DFT results

At the MACE-MPA-0 (machine-learned potential) level, Mg2PdO4 in Cmmm shows a lowest optical phonon frequency at Γ (imaginary shown as negative) of 129.3 cm^-1.
According to PBEsol, In2Al3As3P2 in Imm2 (at 6 GPa) (remark: without LO-TO splitting) has a highest-frequency Γ mode without LO–TO splitting of 438 cm^-1.
At the HSE06 level, beryllium magnesium cadmium selenide (Be₂MgCdSe₄) in I4̄ (remark: without LO-TO splitting) shows a highest-frequency Γ mode without LO–TO splitting of 504 cm^-1.
According to r2SCAN, La2Ge2Se in R-3m has a lowest optical phonon frequency at Γ (imaginary shown as negative) of 87.38 cm^-1.
At the r2SCAN level, calcium platinum gold nitride (Ca₂PtAuN) in P4/mmm (at the lattice parameters of Ca₂NiAuN) shows a mean NN distance of 2.330 angstrom and a mean Pt-site bond distance (CN = 2) of 1.790 angstrom.
At the LDA level, wurtzite InAs in P63mc (+1.6% uniaxial strain along [0001]) shows a theoretical electronic band gap of 0.00 eV. When InAs (wurtzite, P63mc) is measured, the band gap is 0.48 eV (nanostructure, 10 K, polarized photocurrent spectroscopy).
At the MACE-MPA-0+D3(BJ) (machine-learned potential) level, In₃Ga₂P₂Sb₃ in R3m shows a volume of 28.6 Å^3/atom.
According to MACE-MPA-0 (machine-learned potential), Mg5Y in P2/m has a volume of 24.6 Å^3/atom.